First-principles data

When ScMnFeC2 [I-4m2] is calculated with r²SCAN, the atomic volume is 10.2 A^3/atom.
When AgK2LiTe2 [No. 72] is calculated with r2SCAN+rVV10, the atomic volume is 29.6 A^3/atom.
When CsTlI2 [P4/mmm] is calculated with r2SCAN+rVV10, the atomic volume is 41.4 A^3/atom.
When Cu2Pd3O8 [C2/m] is calculated with r²SCAN, the atomic volume is 11.0 A^3/atom.
When Hf2Hg [No. 139] is calculated with r²SCAN, the atomic volume is 21.5 A^3/atom.
We ran r²SCAN on HfRh4Sc2Y [No. 166] and found that its atomic volume is 17.6 A^3/atom.
We ran r2SCAN+rVV10 on Ac2K2PaTe6 [No. 12] and found that its atomic volume is 42.3 A^3/atom.
When HgMo(SO4)2 [R-3] is calculated with r2SCAN+U, the atomic volume is 13.6 A^3/atom.
When Cs3I4K [No. 65] is calculated with r2SCAN+rVV10, the atomic volume is 53.2 A^3/atom.
When Ge2O7Pr2 [No. 1] is calculated with r²SCAN, the atomic volume is 14.0 A^3/atom.
We ran r²SCAN on Ni3PtV [No. 8] and found that its atomic volume is 11.9 A^3/atom.
We ran r²SCAN on Cu2FeO9Sr3 [No. 164] and found that its atomic volume is 11.3 A^3/atom.
When RbBaAlTe3 [Cmcm] is calculated with r2SCAN+rVV10, the atomic volume is 40.4 A^3/atom.
When AlAuZr [No. 187] is calculated with r²SCAN, the atomic volume is 18.5 A^3/atom.
We ran r2SCAN+U on Mn2O(BO3) [P21/c] and found that its atomic volume is 10.3 A^3/atom.
We ran r²SCAN on F9Fr3Hg2 [No. 164] and found that its atomic volume is 21.3 A^3/atom.
When Cu4Zn5Zr [No. 123] is calculated with r²SCAN, the atomic volume is 13.6 A^3/atom.
We ran r²SCAN on CuPd12Zn3 [No. 123] and found that its atomic volume is 14.4 A^3/atom.
When Br5Cs2NaPu [No. 36] is calculated with r2SCAN+U, the atomic volume is 38.8 A^3/atom.
We ran r²SCAN on CdFeO8Pa2 [No. 82] and found that its atomic volume is 12.8 A^3/atom.
We ran r²SCAN on Ag2BiSe4Y [No. 10] and found that its atomic volume is 24.5 A^3/atom.
In experiments on GeO2 (P42/mnm), the volume is 9.23 Å³/atom (diffraction). We ran r²SCAN on GeO2 [No. 33] and found that its atomic volume is 15.4 A^3/atom.
We ran r²SCAN on MnW8 [No. 139] and found that its atomic volume is 15.6 A^3/atom.
When Ga2Ni [No. 225] is calculated with r²SCAN, the atomic volume is 14.8 A^3/atom.